* Hf2CAs in P6_3/mmc, hexagonal, +1% (0001) biaxial strain: GGA-PBEsol electronic DOS in a window of about ±0.2 eV centered on the Fermi energy 0.522 states/eV per atom, strain energy Es 2.183 meV atom⁻¹, half-trace of the in-plane stress tensor (compression negative) 2.476 GPa
* CaNiSn in P4/nmm, tetragonal, [001] axis strained uniaxially by +2%: GGA-PBEsol electronic DOS in a window of about ±0.2 eV centered on the Fermi energy 0.730 states/eV per atom, strain energy Es 1.954 meV atom⁻¹, uniaxial stress σ (positive in tension) 1.447 GPa
* MgPb2ZnTe4 in I-4: WC (remark: doubtful: it includes the strain energy of another functional's geometry) heat of formation -0.3 eV/atom
* Zr4TiN5 in C2/m: SevenNet-0 (machine-learned potential) GH 76.88 GPa, aggregate Young's modulus Y (VRH) 199.8 GPa, Poisson's ratio from the Hill-averaged bulk and shear moduli 0.300, longitudinal sound velocity vl (polycrystalline) 6.795 km s⁻¹, polycrystalline transverse sound velocity 3.634 km s⁻¹, Debye characteristic temperature from elastic data 504.1 K
* antiperovskite Ba3SnO in Pm-3m: MACE-MPA-0 (machine-learned potential) heat of formation -1.4 eV/atom
* CF4 in C2/c, monoclinic: LDA volume 11 Å³ per atom; vs expt.: volume = 13.28 Å³/atom (diffraction)
* ScNb3C2P2 in P3m1, trigonal, [1-100] axis strained uniaxially by -0.5%: GGA-PBEsol volume 14 Å³ per atom
* Mn4GeC2As in P-6m2, hexagonal: HSE (remark: doubtful) volume 13 Å³ per atom
* BeCdSnO4 in I-4, tetragonal: HSE crystal density 5.345 g/cm³, nearest-neighbor distance averaged over all atoms 1.759 Å, unit-cell parameter a 5.019 Å, cell parameter along the c axis 7.503 Å, mean distance between the tin site and the 4 closest atoms 1.953 Å
* Ta5Mn3 in P4/mmm, tetragonal: r²SCAN unit-cell parameter a 3.081 Å, cell parameter along the c axis 12.80 Å, crystal density 14.61 g/cm³, nearest-neighbor distance averaged over all atoms 2.650 Å, shortest Ta–neighbor distance in the first coordination shell 2.648 Å, first-shell Ta bond distance (max.) 3.375 Å
* In2O2Te in I4/mmm: GGA-PBEsol computed band gap 0.0 eV
* Ga2AlN2Sb in Imm2, orthorhombic: GGA-PBEsol heat of formation -0.3 eV/atom
* BaEuCu2Se2F2 in P4mm, tetragonal, -1% (001) biaxial strain: r²SCAN computed band gap 0.4 eV
* RhSnTe in P2_1/c, monoclinic: M05-2X computed band gap 2.7 eV
* Cs2K2HgSb2 in R-3m, rhombohedral: GGA-PBEsol mh* (harmonic average over directions) 1.101 m0, GH 4.26 GPa, aggregate Young's modulus Y (VRH) 11.42 GPa, elastic constant C11 18.71 GPa, elastic constant C12 6.56 GPa
* ordered Sn2CdS1.5Te1.5 in P3m1, trigonal: PET-OMat-S (machine-learned potential) wavenumber of the lowest-lying optical phonon at the Brillouin zone centre (negative if imaginary) -53.60 1/cm
* ordered CsPbI0.75Cl2.25 in Pm, monoclinic, +1% (100) biaxial strain: GGA-PBEsol mh* (harmonic average over directions) 1.706 m0, strain energy Es 0.367 meV atom⁻¹, half-trace of the in-plane stress tensor (compression negative) 0.192 GPa
* Ta5WCo4 in P4/mmm, tetragonal: HSE electronic DOS in a window of about ±0.2 eV centered on the Fermi energy 0.728 states/eV per atom
* K2PbHfSe4 in P2/m, monoclinic: GGA-PBEsol heat of formation -1.1 eV/atom
* WPtGe in Pnma: r2SCAN+SOC (remark: doubtful: the cell's symmetry or starting geometry may have kept it from a lower structure) electronic DOS in a window of about ±0.4 eV centered on the Fermi energy 0.558 states/eV per atom
* NiFe2TiO6 in R3, rhombohedral: rigid-ion Morse (force field) elastic constant C44 103.7 GPa, Poisson's ratio from the Hill-averaged bulk and shear moduli 0.285, longitudinal sound velocity vl (polycrystalline) 8.180 km s⁻¹, polycrystalline transverse sound velocity 4.483 km s⁻¹, Debye characteristic temperature from elastic data 693.0 K
* Cd7Al3 in C2/m, monoclinic: PET-MAD-S 1.6 (machine-learned potential) (remark: without LO-TO splitting) maximum zone-center phonon frequency (no LO-TO splitting) 196 1/cm
* Ba2GdSbO6 in P4/mmm, tetragonal, P4/mmm-ordered, unlike-pair fraction 67%: PBEsol+SOC total magnetic moment per atom 0.7 μB/atom
* Li2O in Pnma, +3% biaxial strain in the (100) plane: HSE unit-cell parameter a 5.003 Å, unit cell dimension b 3.178 Å, cell parameter along the c axis 5.989 Å, crystal density 2.084 g/cm³, nearest-neighbor distance averaged over all atoms 1.930 Å, shortest Li–neighbor distance in the first coordination shell 1.925 Å; vs expt.: unstrained Li2O (Fm-3m): density = 2.013 g/cm³ (given as specific gravity)
* Hf2ZrN2 in R3m, rhombohedral: r²SCAN heat of formation -1.7 eV/atom
* SiS2 in C222_1, orthorhombic: rev-vdW-DF2 volume 24 Å³ per atom; vs expt.: SiS2 (I-42d): volume = 21.34 Å³/atom (diffraction)
* Ti4MoGa in P4/mcc, tetragonal: HSE electronic DOS in a window of about ±0.4 eV centered on the Fermi energy 0.808 states/eV per atom, GH 40.76 GPa, aggregate Young's modulus Y (VRH) 111.2 GPa, elastic constant C11 169.5 GPa, elastic constant C12 133.1 GPa, elastic constant C13 96.53 GPa
* ZrTi2Pt3Si3 in P3m1, trigonal, +2% biaxial strain parallel to (0001), zero out-of-plane strain: HLE16 mh* (harmonic average over directions) 0.741 m0
* Mo4ReS6Te4 in R3m, rhombohedral: rev-vdW-DF2 volume 20 Å³ per atom
* MgRuIrSn in F-43m, cubic: WC computed band gap 0.0 eV
* HfCuSi in P63/mmc: GGA-PBEsol bulk modulus K 159 GPa
* Ti4FeAl5 in P4/mmm: HSE (remark: doubtful: it includes the strain energy of another functional's geometry) heat of formation -0.3 eV/atom